First-principles data

compound	space group	case	theory	mean atomic volume [Å³ per atom]	measured
CsCaI2Br	Pmmm	-	PET-OMat-S (machine-learned potential)	44	-
Cs$_4$GaTaCl$_{12}$	R$\bar{3}$m, No. 166	-	SevenNet-0 (machine-learned potential)	35	-
GeSn2N4	I-42d	at 8 GPa	DFT (LDA)	12	-
ordered Sn$_{0.2}$Si$_{0.8}$	R3m, No. 160	-0.75% (0001) biaxial strain	MACE-MPA-0 (machine-learned potential)	23	-
GeMgSeTe	P4/mmm	-	PET-OMAD-S (machine-learned potential)	23	-
Ag$_2$TaNbO$_6$	R3, No. 146	-	MACE-MPA-0 (machine-learned potential)	13	-
In4Se3S	Pm-3m	+1.5% uniaxial strain along [111]	DFT (LDA)	23	-
Cd$_2$AsCl	P3m1, No. 156	-	DFT-PBE	31	-
β-Ta	P4$_2$/mnm, No. 136	uniaxial strain ε = -2% along [001]	SevenNet-l3i5 (machine-learned potential)	19	unstrained Ta (P-421m): volume 18.44 Å³/atom (295 K, diffraction)
ilmenite-type ZnSiO$_3$	R$\bar{3}$, No. 148	under an applied pressure of 4.5 GPa	DFT (LDA)	9	ZnSiO3 (C2/c) at ambient pressure: volume 11.05 Å³/atom (diffraction)
CoPt$_3$GeSi$_3$	Pm, No. 6	-2% (010) biaxial strain	DFT-PBE	15	-
Sr5Cr2SbO10	I4/mmm	-	PBE+U	14	-
ordered Zr$_{0.25}$Hf$_{0.75}$O$_2$	P2/m, No. 10	-	DFT-PBEsol	12	-
CuCdGaO$_3$	P3m1, No. 156	under an applied pressure of 8 GPa	DFT-PBEsol	10	-
HgCd2SSe2	Imm2	-	DFT-PBE	29	-
Ba$_2$PbSnO$_6$	P4/mmm, No. 123	uniaxial strain ε = +0.5% along [110]	DFT-r2SCAN	15	-